compound & space group & case & theory & remark & result & expt. \\
\hline
orthorhombic Cr$_{2}$SeTe & #38 & -2.25% biaxial strain in the (100) plane & LDA & - & total magnetic moment per atom 0.00 μB/atom & - \\
tetragonal Co$_{2}$TiW & #123 & - & MACE-MPA-0 (machine-learned potential) & - & C$_{44}$ 112.6 GPa; isotropic Poisson ratio (VRH) 0.330; longitudinal sound velocity v$_{l}$ (polycrystalline) 5.470 km s⁻¹; polycrystalline shear wave velocity 2.754 km s⁻¹; θ$_{D}$ from elastic constants 390.7 K & - \\
tetragonal Cs$_{2}$RbSe$_{8}$Ta & #121 & - & LDA & - & mass density 5.332 g/cm^3; nearest-neighbor distance averaged over all atoms 2.622 Å; length of lattice vector a 8.708 Å; c-axis lattice parameter 9.561 Å; d$_{avg}$ (Se site to first-shell neighbours) 2.352 Å & - \\
Nb3TaO8 & C222 & at 16 GPa & PBE & doubtful: the average over energy may be far from the value at the Fermi level itself, and can even change the other way & density of states N(E) averaged over approximately E$_{F}$ ± 0.4 eV 0.178 states/eV per atom & - \\
rhombohedral PbSe$_{2}$Zn & #166 & -3.6% biaxial strain in the (0001) plane & PBEsol & - & (0001) out-of-plane strain 3.509 % & - \\
monoclinic SSe$_{3}$Sn$_{4}$ & #6 & - & HSE06@PBE & - & calculated band-gap energy 1.03 eV & SSe3Sn4 (alloy, Pnma): band gap = 0.99 eV (77 K) \\
trigonal Cs$_{4}$O$_{6}$SW & #143 & - & PBE & - & direction-averaged hole mass m$_{h}$ (harmonic mean) 1.849 m₀ & - \\
cubic iron monosilicide & #216 & - & revPBE & - & total magnetic moment per atom 0.49 μB/atom & FeSi (phase not stated): saturation moment per atom = 0.1 μB (5 K, disordered alloy, per Fe atom, magnetisation measurements) \\
LiNiGa2 & Fm-3m & - & PBE & - & average volume per atom 13.1 Å³/atom & - \\
trigonal zirconium(IV) telluride & #164 & - & PBE+D3(BJ) & - & density of states N(E) averaged over approximately E$_{F}$ ± 0.2 eV 0.339 states/eV per atom; average band velocity magnitude at E$_{F}$ 5.354 10⁵ m/s & - \\
monoclinic Co$_{2}$Rh & #12 & -1% uniaxial strain along [010] & PBEsol & - & density of states N(E) averaged over approximately E$_{F}$ ± 0.2 eV 1.470 states/eV per atom; spin polarization near the Fermi level -17.81 %; maximum local spin moment 1.703 μB; elastic strain energy 1.232 meV/atom; stress along the uniaxial loading direction (positive for tension) -3.357 GPa & - \\
orthorhombic BiSb$_{3}$SeTe$_{5}$ & #44 & +1.5% biaxial strain in the (001) plane & PBEsol & - & longest Bi–X distance (X = first-shell neighbor) 3.170 Å; (001) out-of-plane strain -1.522 % & - \\
In2Al5 & R-3m & +2.4% uniaxial strain along [11-20] & PBE+D3(BJ) & - & density of states N(E) averaged over approximately E$_{F}$ ± 0.2 eV 0.452 states/eV per atom & - \\
tetragonal CdS$_{2}$Sn & #123 & - & PBE & - & enthalpy of formation -0.50 eV/atom & - \\
PbSe & - & sheet & PET-OMAD-S (machine-learned potential) & - & mean 2D Young's modulus 16.51 N/m & - \\
hexagonal C$_{3}$Ge$_{2}$Mo & #186 & - & PET-OMat-S (machine-learned potential) & - & C$_{44}$ 63.06 GPa & - \\
orthorhombic Ge$_{3}$O$_{8}$Sn & #71 & - & PBE & - & calculated band-gap energy 1.19 eV & - \\
CuPt-ordered AsIn$_{2}$P & - & +1.5% biaxial strain in the (0001) plane & PET-OMAD-S+D3(BJ) (machine-learned potential) & without LO-TO splitting & highest phonon wavenumber at q = 0 (without LO–TO splitting) 311 cm⁻¹ & - \\
defect chalcopyrite cadmium gallium telluride & - & - & PBE0 & - & calculated band-gap energy 2.40 eV & - \\
orthorhombic GaInPSb & #25 & -1.6% biaxial strain in the (001) plane & PET-OMAD-S+D3(BJ) (machine-learned potential) & - & lowest zone-centre optic mode frequency (negative when imaginary) 48.77 cm⁻¹ & - \\
trigonal Ni$_{5}$Pt$_{3}$Si$_{4}$ & #156 & - & PBEsol & - & average volume per atom 12.3 Å³/atom & - \\
rhombohedral CNTi$_{2}$ & #166 & -0.8% uniaxial strain along [0001] & PET-MAD-S 1.6 (machine-learned potential) & - & elastic strain energy 0.741 meV/atom; stress along the uniaxial loading direction (positive for tension) -2.959 GPa & - \\
monoclinic Mo$_{3}$S$_{3}$Te$_{5}$W & #6 & at 3 GPa & vdW-DF & - & direction-averaged hole mass m$_{h}$ (harmonic mean) 1.629 m₀ & - \\
TaVSn2S6TeSe & P3m1 & +0.8% biaxial strain in the (0001) plane & vdW-DF-cx & - & density of states N(E) averaged over approximately E$_{F}$ ± 0.4 eV 0.404 states/eV per atom; spin polarization near the Fermi level 39.98 %; maximum local spin moment 1.354 μB & - \\
CdSb-type zinc monoantimonide & - & -2% uniaxial strain along [100] & r2SCAN & - & elastic strain energy 2.587 meV/atom; stress along the uniaxial loading direction (positive for tension) -1.714 GPa & - \\
tetragonal Fe$_{2}$O$_{6}$SrZr & #123 & - & MACE-MPA-0 (machine-learned potential) & - & lowest zone-centre optic mode frequency (negative when imaginary) -217.9 cm⁻¹ & - \\
rhombohedral indium(II) telluride & #160 & - & HSE06@PBE & - & calculated band-gap energy 0.66 eV & InTe (I4/mcm): band gap = 0.22 eV (polycrystal, optical absorption) \\
rock-salt TaC & Fm-3m & - & MS2 & - & density of states N(E) averaged over approximately E$_{F}$ ± 0.2 eV 0.308 states/eV per atom; average band velocity magnitude at E$_{F}$ 9.807 10⁵ m/s & - \\
trigonal Hf$_{2}$SSe$_{5}$Zr & #156 & +1.5% biaxial strain in the (0001) plane & PBE+D3(BJ) & - & length of lattice vector a 3.762 Å; c-axis lattice parameter 17.92 Å; mass density 6.617 g/cm^3; nearest-neighbor distance averaged over all atoms 2.655 Å; minimum first-shell coordination distance d$_{min}$ of Se 2.676 Å; longest Se–X distance (X = first-shell neighbor) 2.708 Å & - \\
CdF$_{4}$Zn & - & ultrathin sheet & PET-MAD-S 1.6 (machine-learned potential) & - & mean 2D Young's modulus 43.04 N/m & - \\
W2Se3Te & - & sheet, +3% uniaxial strain in its plane, at right angles to a shortest lattice vector, other dimensions held & PBEsol & doubtful & valence band maximum below the vacuum level 5.27 eV & - \\
chalcopyrite BeGeP$_{2}$ & - & -1.5% uniaxial strain along [001] & RPBE & - & average volume per atom 18.0 Å³/atom & - \\